Simulation summary

| formula | space group | case | method | remark | result | observed |
|---|---|---|---|---|---|---|
| Ba2PtSi | R3m | neutral V_Si, 28-atom cell | r2SCAN+SOC | - | density of states within about 0.4 eV of the Fermi energy 0.761 states/eV per atom | - |
| Cs2RbMnO4(100) surface | Imm2 | 9.4 Å film | MACE-MPA-0 (machine-learned potential) | - | γ_surf 0.4 J/m² | - |
| clinopyroxene CaFeGe2O6(001) surface | - | 10.4 Å film | HSE06 | - | highest spin moment of any atom 3.558 Bohr magnetons | - |
| Sr4Ca3Au2 | C2/m | (010) surface, 4.1 Å film | r2SCAN+D4 | doubtful | density of states within about 0.2 eV of the Fermi energy 0.540 states/eV per atom | - |
| CaAg2Ga(100) surface | Pnma | 11.6 Å film | MACE-MPA-0 (machine-learned potential) | - | γ_surf 0.8 J/m² | - |
| bct Sn | I4/mmm | (101) surface, 12.8 Å film | PET-MAD-S 1.6 (machine-learned potential) | - | γ_surf 0.4 J/m² | Sn (I41/amd): mean surface energy 0.685 J/m² (in Sn vapour, wire stretching) |
| Al2TaNbO8 | C2 | neutral Ta_Al (site 2 of 2), 24-atom cell | PBEsol | doubtful: the moment doesn't fit the electron count, so bands are partly filled on this k-mesh | total spin moment per cell 1.336 Bohr magnetons; highest spin moment of any atom 0.382 Bohr magnetons | - |
| BaCoF6(11-20) surface | R-3m | 10.9 Å film | PBEsol | - | magnetic moment 0.1 μB per atom | - |
| ZrTaS2Te2 | P3m1 | neutral V_Te (next to 3 Ta), 24-atom cell | HSE06+D3(BJ) | - | density of states within about 0.4 eV of the Fermi energy 0.238 states/eV per atom | - |
| Sb2Se2Te | R3m | Ge substituting for Se (6-fold site), 1 in 14 | r2SCAN+D3(BJ) | - | energy of substitution 1.9 eV | - |
| CoAlGe | P4/nmm | - | vdW-DF3-opt2 | - | density of states within about 0.4 eV of the Fermi energy 0.634 states/eV per atom | - |
| TaSn2S6 | C2/m | - | rVV10 | without LO-TO splitting | highest phonon wavenumber at q = 0 (without LO–TO splitting) 327 1/cm | - |
| RbCaF3(100) surface | P4/mbm | 12.5 Å film | HSE06 | - | theoretical minimum vertical band gap 7.589 eV | bulk RbCaF3 (Pm-3m): band gap 10.9 eV |
| InI2(001) surface | Pnna | 11.0 Å film | PBEsol | - | γ_surf 0.0 J/m² | - |
| BeAg2SiSe4 | I-4 | - | PBEsol | - | bulk elastic modulus 66 GPa | - |
| Rh2CoAl3 | P4/mmm | neutral Rh_Co, 24-atom cell, from the pure elements | PET-OMat-S (machine-learned potential) | - | defect formation energy -0.9 eV | - |